Simulation summary

monoclinic CuIn3Sn (space group Cm) by PET-OMat-S (machine-learned potential) (remark: without LO-TO splitting) => highest optical phonon frequency at Γ 160 cm-1
cubic CoF7Li4 (space group F-43m) by PBE (remark: without LO-TO splitting) => highest optical phonon frequency at Γ 648 cm-1
rock-salt NTi by AM05 (remark: without LO-TO splitting) => highest optical phonon frequency at Γ 537 cm-1
orthorhombic MoSi6W2 (space group C222), +1% biaxial strain in (001), no Poisson relaxation by PBEsol (remark: without LO-TO splitting) => highest optical phonon frequency at Γ 414 cm-1
monoclinic Al4CoNi2Ti (space group Pm) by PET-OMat-S (machine-learned potential) (remark: without LO-TO splitting) => highest optical phonon frequency at Γ 386 cm-1
trigonal ordered Sn0.25Si0.75 (space group P3m1), uniaxially strained by +3.6% along [1-100], zero transverse strain by PET-MAD-S 1.6 (machine-learned potential) (remark: without LO-TO splitting) => highest optical phonon frequency at Γ 456 cm-1
monoclinic CdMg2S4Zn (space group Pm) by MACE-MPA-0 (machine-learned potential) (remark: without LO-TO splitting) => highest optical phonon frequency at Γ 327 cm-1
tetragonal ordered Hf0.5Ti0.5O2 (space group P-4m2), cell parameters taken from HfZrO4 by PBE (remark: without LO-TO splitting) => highest optical phonon frequency at Γ 615 cm-1
NbMo2 (space group P-3m1), +4.5% shear strain between [1-100] and [0001] by PET-OMat-S (machine-learned potential) (remark: without LO-TO splitting) => highest optical phonon frequency at Γ 238 cm-1
CaTiO3 (space group Pm-3m), on the lattice of SrTiO3 by PBEsol (remark: without LO-TO splitting) => highest optical phonon frequency at Γ 538 cm-1
tetragonal Al2FeLaO6 (space group I-42m) by PET-OMat-S (machine-learned potential) (remark: not the ground state; without LO-TO splitting) => highest optical phonon frequency at Γ 745 cm-1
trigonal MgN2Sn (space group P3m1) by PET-OMat-S+D3(BJ) (machine-learned potential) (remark: without LO-TO splitting) => highest optical phonon frequency at Γ 646 cm-1
Se2W, ultrathin sheet by PBE (remark: without LO-TO splitting) => highest optical phonon frequency at Γ 300 cm-1
zinc-blende SiGe (space group F-43m), +2.25% shear strain between [110] and [001] by PET-OMat-S (machine-learned potential) (remark: without LO-TO splitting) => highest optical phonon frequency at Γ 402 cm-1 [experimental value: Si0.5Ge0.5 (diamond-type random alloy, Fd-3m): highest zone-centre phonon = 490 cm⁻¹ (film, 300 K, Raman scattering)]
orthorhombic BaH2S2Ti (space group Pmm2) by PET-OMat-S (machine-learned potential) (remark: without LO-TO splitting) => highest optical phonon frequency at Γ 1466 cm-1
R8 Si (space group R-3) by LDA (remark: without LO-TO splitting) => highest optical phonon frequency at Γ 488 cm-1 [experimental value: Si (Fd-3m): highest zone-centre phonon = 523 cm⁻¹ (298 K, Raman scattering)]
Sr2ZrTiO6 (space group Amm2) by rigid-ion Morse (force field) (remark: doubtful; without LO-TO splitting) => highest optical phonon frequency at Γ 963 cm-1
monoclinic Ge2HfSi2Zr (space group C2) by MACE-MPA-0 (machine-learned potential) (remark: without LO-TO splitting) => highest optical phonon frequency at Γ 276 cm-1
S2Sb2SnTe2, ultrathin sheet, under an in-plane biaxial strain of +1% by PBE (remark: without LO-TO splitting) => highest optical phonon frequency at Γ 228 cm-1
Zr2CN (space group P4/mmm), +2.25% uniaxial strain along [100], other dimensions held by vdW-DF-cx (remark: without LO-TO splitting) => highest optical phonon frequency at Γ 522 cm-1
tetragonal Al2NiTi (space group I4/mmm) by MACE-MPA-0 (machine-learned potential) (remark: without LO-TO splitting) => highest optical phonon frequency at Γ 333 cm-1
hexagonal AgAl (space group P-6m2), [0001] axis strained uniaxially by +1.6% by SevenNet-0 (machine-learned potential) (remark: without LO-TO splitting) => highest optical phonon frequency at Γ 233 cm-1
orthorhombic SiYb (space group Cmcm), [100] axis strained uniaxially by +1.6% by MACE-MPA-0 (machine-learned potential) (remark: without LO-TO splitting) => highest optical phonon frequency at Γ 360 cm-1
tetragonal Al2O6SrZr (space group P4/mmm) by MACE-MPA-0 (machine-learned potential) (remark: without LO-TO splitting) => highest optical phonon frequency at Γ 820 cm-1
hexagonal CuHgNa (space group P-6m2) by SevenNet-0 (machine-learned potential) (remark: without LO-TO splitting) => highest optical phonon frequency at Γ 142 cm-1
monoclinic BInNSb (space group Cm) by PET-MAD-S 1.6 (machine-learned potential) (remark: without LO-TO splitting) => highest optical phonon frequency at Γ 1476 cm-1
B2NP (space group P3m1) by PET-OMat-S (machine-learned potential) (remark: without LO-TO splitting) => highest optical phonon frequency at Γ 959 cm-1
1T-S2Ta (space group P-3m1), at 8 gigapascals by LDA (remark: without LO-TO splitting) => highest optical phonon frequency at Γ 413 cm-1 [experimental value: S2Ta (2H, P63/mmc) at ambient pressure: highest zone-centre phonon = 400 cm⁻¹ (Raman spectroscopy)]
MgY2GeS6 (space group P-6m2) by PET-MAD-S 1.6 (machine-learned potential) (remark: without LO-TO splitting) => highest optical phonon frequency at Γ 371 cm-1
orthorhombic CuIInP (space group I212121) by PET-OMat-S (machine-learned potential) (remark: without LO-TO splitting) => highest optical phonon frequency at Γ 348 cm-1
trigonal CdMgO3Zn (space group P3m1), (0001)-plane biaxial strain: +0.5% by MACE-MPA-0 (machine-learned potential) (remark: without LO-TO splitting) => highest optical phonon frequency at Γ 563 cm-1
matlockite-type CaClF by PBEsol (remark: without LO-TO splitting) => highest optical phonon frequency at Γ 339 cm-1